Computed values

According to r²SCAN linear response, mean field, the copper cobalt manganese selenide CuCoMn2Se4 [I-4] (transition: Curie) has a TC^MFA (linear response) of 667 K. According to r²SCAN+rVV10, BrNU [Pmmn] has a volume per atom of 24.7 Å3/atom. Experimentally, BrNU (P4/nmm) has a volume of 20.61 Å³/atom (diffraction). According to r²SCAN, the strontium osmium oxide Sr3OsO6 [P21/c] (remark: the crystal is unstable) has a ΔE for O2 release of 4.31 eV per molecule. At the HSE level, the sodium aluminum sulfide NaAlS2 [P-3m1] shows a theoretical bandgap energy of 3.71 eV. At the r²SCAN+rVV10 level, the potassium hafnium telluride KHf3Te6 [R-3] (no spin) shows a theoretical density of 6.21 g/cc, a crystal binding energy relative to isolated atoms of 4.64 eV/atom and a D(EF) of 0.347 per eV per atom. According to r²SCAN+rVV10, AgB2LiO4 [I-4] has a bulk modulus B0 of 190 GPa. At the r²SCAN+rVV10 level, Tl3Cu2O4Br [P4/mmm] shows an E_f of -0.75 eV/atom. At the the Bethe-Salpeter equation (on r²SCAN's bands, from HSE06's gap) level, B2K2O13S3 [P1] (gap: HSE06) shows an optical gap (first bright exciton, based on the HSE06 fundamental gap) of 7.11 eV.